Comparing methods with experiment: band gap

LiMgVO4 (Cmcm): calculated: LDA 3.37 eV; GGA-PBEsol 3.41 eV; HSE 5.06 eV | expt.: 3.43 eV (powder, UV-Vis diffuse reflectance)
orthorhombic CrVO4 (Cmcm): calculated: LDA 0.32 eV; GGA-PBE 0.60 eV; GW (G₀W₀@r²SCAN) 3.20 eV | expt.: 2.62 eV (orthorhombic CrVO4-type (phase III), powder, 300 K, optical absorption)
BaY2NiO5 (Immm): calculated: GLLB-SC 3.30 eV; HSE 3.62 eV; r²SCAN 2.17 eV | expt.: 2.3 eV (photoemission and inverse photoemission)
Tb4GaSbS9 (Aea2): calculated: r²SCAN+U, with Tb³⁺ and U = 5 eV, on the r²SCAN structure 2.46 eV | expt.: 2.44 eV (orthorhombic)
LaPt3Si (P4mm): calculated: r²SCAN 0.00 eV | expt.: 0 eV (a metal, no gap)
arsenopyrite-type RuSbTe (P21/c): calculated: GW (G₀W₀@r²SCAN) 0.91 eV; GGA-PBE 0.68 eV; GGA-PBEsol 0.68 eV | expt.: 0.5 eV (thermal gap, from data above 500 K, resistivity vs temperature)
K2Cd(SeO3)2 (R-3m): calculated: r²SCAN 4.48 eV; GGA-PBE 3.53 eV; mBJ 5.35 eV | expt.: 4.77 eV (powder, UV-vis diffuse reflectance)
orthorhombic LaGaO3 (Pnma): calculated: r²SCAN 4.39 eV; LDA 3.54 eV; GGA-PBEsol 3.68 eV | expt.: 4.4 eV (orthorhombic perovskite)
Mo3S3Br (R-3): calculated: HSE 0.00 eV; r²SCAN+rVV10 0.00 eV; r²SCAN 0.00 eV | expt.: 0 eV (PbMo6S8 type, a metal, no gap)
tetragonal BiOCl: calculated: LDA 2.49 eV; GW (G₀W₀@PBE) 3.56 eV; GGA-PBEsol 2.52 eV | expt.: 3.2 eV (tetragonal); 3.46 eV (at an unstated temperature)
rhombohedral CsGeI3: calculated: HSE 1.11 eV; GGA-PBE 1.01 eV; mBJ 0.60 eV | expt.: 1.6 eV
Sb5O7I (P21/c): calculated: PBE0 4.39 eV; LDA 2.32 eV; HSE06+D3 3.55 eV | expt.: 3.3 eV (optical gap, 2MC, single crystal, 298 K, optical absorption edge)